Computed values

We ran PBEsol on Bi2Te3 (space group R-3m) and found that its formation energy from the elements is 0.0 eV atom⁻¹. When it is measured, the formation enthalpy is -79.21 kJ/mol (powder, 298 K, EMF of concentration cells). When Al4Pt2W (space group R-3m) is calculated with r2SCAN, the formation energy from the elements is -0.6 eV atom⁻¹. We ran rev-vdW-DF2 on ordered TaInOBr0.5Cl3.5 (space group P1) and found that its formation energy from the elements is -1.7 eV atom⁻¹. When O3RuTi (space group R3c) is calculated with PBEsol, the formation energy from the elements is -2.1 eV atom⁻¹. We ran vdW-DF3-opt2 on La3CuTiS7 (space group P63) (remark: doubtful: it includes the strain energy of another functional's geometry) and found that its formation energy from the elements is -1.9 eV atom⁻¹. When LiLa2RuO6 (space group C2/m) is calculated with PBEsol, the formation energy from the elements is -2.5 eV atom⁻¹. We ran PBEsol on AcInOSe2 (space group P4/nmm) and found that its formation energy from the elements is -1.8 eV atom⁻¹. When Hf5W2 (space group R-3m) is calculated with PBEsol, the formation energy from the elements is 0.2 eV atom⁻¹. When ordered Ga0.8Al0.2P0.6Sb0.4 (space group Imm2) is calculated with r2SCAN, the formation energy from the elements is -0.4 eV atom⁻¹. When Al2In5Sb7 (space group I-4m2) is calculated with r2SCAN, the formation energy from the elements is -0.2 eV atom⁻¹. We ran r2SCAN on Cs4HfO4 (space group C2/m) and found that its formation energy from the elements is -1.9 eV atom⁻¹. We ran HSE06+D3(BJ) on Zr4Se5S3 (space group Pm) and found that its formation energy from the elements is -1.7 eV atom⁻¹.